First-principles data

compound  symmetry  system  theory  remark  result  measured
MgO  Pm-3n, No. 223  neutral H in an interstitial position, 24-atom host supercell  PBEsol+D3(BJ)  -  computed largest spacing between adjacent energy levels near the Fermi level 2.424 eV; computed energy separation between the highest filled and lowest empty states 0.000 eV  undoped MgO (rock-salt, Fm-3m): band gap 7.8 eV (approximate)
CdZnSSe  Pmc21  neutral Se-on-S antisite, 32-atom cell  DFT (LDA)  -  computed largest spacing between adjacent energy levels near the Fermi level 0.798 eV; computed energy separation between the highest filled and lowest empty states 0.798 eV  Cd0.5Zn0.5S0.5Se0.5 (wurtzite, P63mc): band gap 2.45 eV (film, 300 K, optical transmission)
ordered Cd0.5Hg0.5S0.5Se0.5  R3m, No. 160  -  mBJ  -  computed largest spacing between adjacent energy levels near the Fermi level 1.002 eV; computed energy separation between the highest filled and lowest empty states 1.002 eV  -
In3ScAl2N6  P31m  Hg substituting for In, 1 in 9  AM05  doubtful: the moment doesn't fit the electron count, so bands are partly filled on this k-mesh  computed largest spacing between adjacent energy levels near the Fermi level 0.985 eV; computed energy separation between the highest filled and lowest empty states 0.000 eV  -
ordered In0.625Ga0.375Se0.625S0.375  P1, No. 1  neutral Se-on-In antisite defect (site 5 of 5), 32-atom host supercell  HSEsol  -  computed largest spacing between adjacent energy levels near the Fermi level 1.115 eV; computed energy separation between the highest filled and lowest empty states 1.115 eV; total spin moment per cell 1 μB; maximum atom-resolved spin moment 0.372 μB  -
TiSiC2  P63mc  -  PBE0  -  computed largest spacing between adjacent energy levels near the Fermi level 2.720 eV; computed energy separation between the highest filled and lowest empty states 2.720 eV  -
Ge3Si11  Cm, No. 8  P dopant on a Si site (site 2 of 11), sublattice concentration 1/22  GFN1-xTB (tight binding)  -  computed largest spacing between adjacent energy levels near the Fermi level 0.315 eV; computed energy separation between the highest filled and lowest empty states 0.000 eV  -
GaAl2As3  P3m1, No. 156  Si dopant on a Ga site (site 2 of 2), sublattice concentration 1/8  DFT-r2SCAN  -  computed largest spacing between adjacent energy levels near the Fermi level 0.959 eV; computed energy separation between the highest filled and lowest empty states 0.000 eV  -
In5AlP6  Pm  S substituting for P (site 3 of 6), 1 in 12  PBE+D4  -  computed largest spacing between adjacent energy levels near the Fermi level 0.521 eV; computed energy separation between the highest filled and lowest empty states 0.000 eV  -
Mg3Zn3S5Se  P3m1, No. 156  -  HSE03  -  computed largest spacing between adjacent energy levels near the Fermi level 2.625 eV; computed energy separation between the highest filled and lowest empty states 2.625 eV  -
NaCl-type CaTe  -  -  HSE06@PBE  -  computed largest spacing between adjacent energy levels near the Fermi level 2.472 eV; computed energy separation between the highest filled and lowest empty states 2.472 eV  optical gap 4.1 eV
SiCO4  P21  -  DFT-PBEsol  -  computed largest spacing between adjacent energy levels near the Fermi level 6.245 eV; computed energy separation between the highest filled and lowest empty states 6.245 eV  -
ordered Mg0.5Zn0.5O  Cm, No. 8  neutral O vacancy (next to 1 Mg and 3 Zn), biaxial ε∥ = +3% on (11-20), 32 atoms/cell  DFT (LDA)  -  computed largest spacing between adjacent energy levels near the Fermi level 2.049 eV; computed energy separation between the highest filled and lowest empty states 2.049 eV  Mg0.5Zn0.5O (alloy): band gap 4.5 eV (film)
ordered Sc0.6In0.4N  C2/m, No. 12  C dopant on a N site (next to 4 In and 2 Sc), sublattice concentration 1/15  DFT (LDA)  -  computed largest spacing between adjacent energy levels near the Fermi level 0.836 eV; computed energy separation between the highest filled and lowest empty states 0.000 eV  -
Ba2ZrSnO6  P4/mmm, No. 123  neutral O vacancy (next to 2 Sn), 30-atom host supercell  PBE0@PBE  -  computed largest spacing between adjacent energy levels near the Fermi level 2.109 eV; computed energy separation between the highest filled and lowest empty states 2.109 eV  undoped BaZr0.5Sn0.5O3 (alloy, Pm-3m): band gap 4.2 eV (UV-vis diffuse reflectance at room temperature)
ordered PbZr0.5Ti0.5O3  P4mm, No. 99  -  DFT-HSE06  -  computed largest spacing between adjacent energy levels near the Fermi level 3.507 eV; computed energy separation between the highest filled and lowest empty states 3.507 eV  -